Simulation summary

formula	symmetry	system	method	remark	result	experimental value
Cs2FeBrF6	I4/mmm	spins ferromagnetic	hybrid DFT (HSE06)	-	net moment 0.50 μB/atom	-
In3Al2BP6	P3m1	at 3 GPa	hybrid DFT (HSE06)	-	volume 20.8 Å³/atom	-
K3Rb3H4Br2	C2	-	HISS	-	mean electron mass 0.63 m_e	-
LaSO	Cmce	-1.2% biaxial strain in the (010) plane	DFT-PBEsol	doubtful	hole mass (harmonic mean over directions) 0.948 m_e	-
BaSrCo2O6	P-6m2	-	revTPSS	-	density of states within about 0.2 eV of the Fermi level 0.404 states/eV per atom; spin polarisation near the Fermi level -98.71 %; largest spin moment on one atom 0.771 μB	-
Zr2C (dizirconium carbide)	P-3m1	-	DFT (r2SCAN)	-	density 6.165 g/cm³; mean distance to the nearest neighbour 2.303 Å; lattice constant a 3.331 Å; lattice constant c 5.452 Å; mean distance from the Zr site to its 3 nearest neighbours 2.303 Å	-
PbS2 (lead(IV) sulfide)	P42/nmc	-	DFT (LDA)	-	volume 24.3 Å³/atom	-
La2AsTe	P63/mmc	-	hybrid DFT (HSE06)	-	density of states within about 0.2 eV of the Fermi level 0.438 states/eV per atom	-
Co2Au3In2Bi	Pmm2	-	MS-PBEl	-	net moment 0.41 μB/atom	-
C18H12N4	P-1	at 2 GPa	PBEsol+D3	-	mean electron mass 0.76 m_e	-
Ta3O8	Pmma	+0.75% uniaxial strain along [010]	SevenNet-l3i5 (machine-learned potential)	-	volume 13.9 Å³/atom	unstrained Ta3O8 (Pmma): volume = 13.02 Å³/atom (diffraction)
IrAlCoCu	P3m1	-	DFT (r2SCAN)	-	volume 12.8 Å³/atom	-
C (carbon)	I4/mmm	-	r²SCAN+D3(BJ)	-	density of states within about 0.2 eV of the Fermi level 0.384 states/eV per atom; mean Fermi velocity 8.360 10⁵ m/s	-
TiMnCo6	P4/mmm	-	LDA+SOC	doubtful	density of states within about 0.2 eV of the Fermi level 1.343 states/eV per atom; largest spin moment on one atom 2.516 μB; largest orbital moment on one atom, in size 0.058 μB	-
UPAs	P4/nmm	-	mBEEF	-	density of states within about 0.2 eV of the Fermi level 1.508 states/eV per atom; spin polarisation near the Fermi level 81.63 %; largest spin moment on one atom 1.694 μB	-
Ca2Ga2O5	Ima2	+2% biaxial strain in the (001) plane	DFT (r2SCAN)	-	mean electron mass 0.31 m_e	-